{"compound": "beta-Cs₂SO₄", "method": "vdW-DF2", "average volume per atom [Å³/atom]": 21.4, "lab value": "volume 20.13 Å³/atom (diffraction)"}
{"compound": "Cs2W3O9(TeO3)", "space_group": "P63", "method": "r²SCAN+D4", "average volume per atom [Å³/atom]": 16.1, "lab value": "volume 16.03 Å³/atom (296 K, diffraction)"}
{"compound": "ZnWO4", "space_group": "P2/c", "method": "DFT-r2SCAN", "average volume per atom [Å³/atom]": 11.0, "lab value": "volume 11.07 Å³/atom (293 K, diffraction)"}
{"compound": "hexagonal Co₂Al₅", "space_group": "P6₃/mmc", "method": "vdW-DF-cx", "average volume per atom [Å³/atom]": 13.6, "lab value": "volume 13.67 Å³/atom (diffraction)"}
{"compound": "alpha-AgGaO₂", "method": "optB88-vdW", "average volume per atom [Å³/atom]": 12.3, "lab value": "AgGaO2 (Pna21): volume 13.59 Å³/atom (293 K, diffraction)"}
{"compound": "orthorhombic CsLu₇S₁₁", "space_group": "Cmce", "method": "optB86b-vdW", "average volume per atom [Å³/atom]": 24.6, "lab value": "volume 25.13 Å³/atom (293 K, diffraction)"}
{"compound": "alpha-Sn", "space_group": "Fd3̄m", "method": "AM05", "average volume per atom [Å³/atom]": 35.2, "lab value": "volume 34.19 Å³/atom (diffraction)"}
{"compound": "cubic KTaO₃", "method": "MS2", "average volume per atom [Å³/atom]": 12.7, "lab value": "volume 12.69 Å³/atom (298 K, diffraction)"}
{"compound": "α-V2O5", "space_group": "Pmmn", "method": "r²SCAN+D4", "average volume per atom [Å³/atom]": 12.5, "lab value": "volume 12.65 Å³/atom (diffraction)"}
{"compound": "triclinic K₂Au₂SnS₄", "space_group": "P1̄", "method": "AM05", "average volume per atom [Å³/atom]": 28.4, "lab value": "volume 26.85 Å³/atom (diffraction)"}
{"compound": "orthorhombic LiBH₄", "space_group": "Pnma", "method": "vdW-DF3-opt2", "average volume per atom [Å³/atom]": 8.2}
{"compound": "orthorhombic CaGeO₃ perovskite", "method": "rVV10", "average volume per atom [Å³/atom]": 10.9, "lab value": "volume 10.32 Å³/atom (diffraction)"}
{"compound": "B1 LaP", "method": "r²SCAN+rVV10", "average volume per atom [Å³/atom]": 27.7, "lab value": "volume 27.34 Å³/atom (diffraction)"}
{"compound": "orthorhombic KAg₁₁V₄O₁₆", "space_group": "Pbca", "method": "HSEsol", "average volume per atom [Å³/atom]": 14.2}
{"compound": "A15 Mo₃Si", "space_group": "Pm3̄n", "method": "BEEF-vdW", "average volume per atom [Å³/atom]": 14.8, "lab value": "volume 14.58 Å³/atom (diffraction)"}
{"compound": "chalcopyrite AgAlSe₂", "space_group": "I4̄2d", "method": "vdW-DF3-opt2", "average volume per atom [Å³/atom]": 24.6, "lab value": "volume 23.83 Å³/atom (diffraction)"}
{"compound": "half-Heusler LiCdP", "space_group": "F4̄3m", "method": "DFT-r2SCAN", "average volume per atom [Å³/atom]": 18.8}
{"compound": "half-Heusler TiPtSn", "space_group": "F4̄3m", "method": "DFT-PBE", "average volume per atom [Å³/atom]": 20.1, "lab value": "volume 19.48 Å³/atom (diffraction)"}
{"compound": "Cr3Si-type Mo₃Al", "method": "optB86b-vdW", "average volume per atom [Å³/atom]": 15.1}
{"compound": "orthorhombic ZnSO₄·7H₂O", "space_group": "P2₁2₁2₁", "method": "DFT-r2SCAN", "average volume per atom [Å³/atom]": 8.8}
{"compound": "LaVO4", "space_group": "P21/c", "method": "RPBE", "average volume per atom [Å³/atom]": 14.8, "lab value": "volume 13.91 Å³/atom (diffraction)"}
{"compound": "Laves phase CsBi₂", "method": "vdW-DF2", "average volume per atom [Å³/atom]": 43.6}
{"compound": "NaCl-type SrTe", "method": "vdW-DF2", "average volume per atom [Å³/atom]": 40.1}
{"compound": "β-CoAl", "method": "vdW-DF2", "average volume per atom [Å³/atom]": 12.1}